At the DFT-PBE level, ordered In0.5Ga0.25Al0.25Sb [P-4m2, no. 115] shows a length of lattice vector a of 4.540 Å, a unit-cell edge length c of 12.89 Å, a ρ_calc of 5.086 g cm⁻³ and a mean nearest-neighbor separation of 2.753 Å.
At the DFT-PBEsol level, Cu2NiPt [Cm, no. 8] (remark: doubtful) shows a magnetic moment per atom of 0.05 Bohr magnetons per atom.
According to PET-MAD-S 1.6 (machine-learned potential), ZrSi2N4 [Pm, no. 6] has an average volume per atom of 12.2 Å³/atom.
At the DFT (r2SCAN) level, AlGa3O6 [Cm] (remark: doubtful: it includes the strain energy of another functional's geometry) shows a formation enthalpy of -2.40 eV/atom.
According to DFT (LDA), cubic lead(II) zirconate has a minimum optical phonon frequency ω_min at the Γ point (imaginary modes negative) of -149.6 cm-1.
According to PET-MAD-S 1.6 (machine-learned potential), ZrNbC2 [R-3m] (-1.5% uniaxial strain along [0001]) has an average volume per atom of 12.0 Å³/atom.
At the rev-vdW-DF2 level, GeSb2SeTe3 [R3m, no. 160] (remark: doubtful: the gap is so narrow that the bands may be inverted) shows an average electron effective mass of 0.13 m0.
According to PBE+U, Fe3AgCs2F12 [C2/m, no. 12] has an average volume per atom of 17.5 Å³/atom.
At the PBE+D4 level, GaNaOSe [Pmm2, no. 25] (under 2 GPa) shows an electronic density of states near the Fermi level (within about 0.2 eV) of 0.292 states/eV per atom.
According to DFT-PBEsol, ordered Cd0.5Zn0.5WO4 [P2, no. 3] ((100) biaxial strain, ε = +0.8%) has a largest Cd–ligand distance in the first coordination shell of 2.338 Å and an ε⊥ (normal to the (100) plane) of -0.817 %.
At the EAM (force field) level, Ag3Au [Pmmn, no. 59] ([010] axis strained uniaxially by +2.4%) shows an average volume per atom of 17.1 Å³/atom.
At the DFT-PBE level, Ru2W3Si10 [C2/m, no. 12] shows a formation enthalpy of -0.30 eV/atom.
At the GW (G₀W₀@PBE) level, c-zirconium(IV) oxide shows a computed VBM–CBM gap of 4.83 eV. When it is measured, the band gap is 5.8 eV (cubic fluorite, indirect).
According to LAK, cubic calcium titanium trioxide [Pm-3m, no. 221] (under 1.5 GPa) has an average electron effective mass of 0.62 m0.
At the PET-OMat-S (machine-learned potential) level, ReSnTe4 [P3m1, no. 156] (remark: doubtful: it includes the strain energy of another functional's geometry) shows a formation enthalpy of 0.12 eV/atom.
At the PBE+D3(BJ) level, 1T-titanium(IV) selenide shows an electronic density of states near the Fermi level (within about 0.2 eV) of 0.317 states/eV per atom, an average Fermi velocity of 4.190 10⁵ m/s, a directionally averaged bare plasma frequency of 2.805 eV, an ab-plane unscreened plasma frequency of 3.095 eV, an orientationally averaged ρλ figure of merit of 30.41 10⁻¹⁶ Ω m² and a ρλ figure of merit for basal-plane transport of 25.13 10⁻¹⁶ Ω m². As measured, TiSe2 (P-3m1) has a plasma energy of 0.992 eV (single crystal, in the basal plane, 300 K, Drude-Lorentz fit to infrared reflectance).
According to PET-OMat-S (machine-learned potential), GaAl2P2As [Imm2] has a B0 of 74 GPa.
At the DFT-PBEsol level, ordered Hg0.5Mg0.5O [R3m, no. 160] (remark: without LO-TO splitting) shows a highest Γ-point phonon frequency of 569 cm-1.
At the DFT-PBEsol level, In2AlSb3 [I-4m2] shows an average volume per atom of 33.2 Å³/atom.
At the DFT-PBEsol level, ordered WGe0.5Si1.5 [Amm2, no. 38] ((001) biaxial strain, ε = -0.8%) shows a largest W–ligand distance in the first coordination shell of 2.709 Å and an ε⊥ (normal to the (001) plane) of 0.345 %.
According to DFT-PBE, TaMoIrCo5 [Amm2] (+3% biaxial strain in the (001) plane, other dimensions held) has an electronic density of states near the Fermi level (within about 0.2 eV) of 0.811 states/eV per atom, an electron spin polarization in an energy window around EF of -8.93 %, a maximum spin magnetic moment on a single atom of 0.878 Bohr magnetons, a strain energy Es of 37.30 meV/atom and a half-trace of the in-plane stress tensor (compression negative) of 15.27 GPa.
At the DFT-PBEsol level, MoNb [Cmmm, no. 65] (+3% biaxial (100) strain at constant perpendicular cell length) (remark: without LO-TO splitting) shows a highest Γ-point phonon frequency of 215 cm-1.
According to DFT-PBE, ordered MgS0.5Se0.5 [P3m1, no. 156] (under 6 GPa) has a change in cell volume of -9.399 %.
According to DFT (LDA), GaB3N2P2 [P3m1, no. 156] has a computed VBM–CBM gap of 0.00 eV.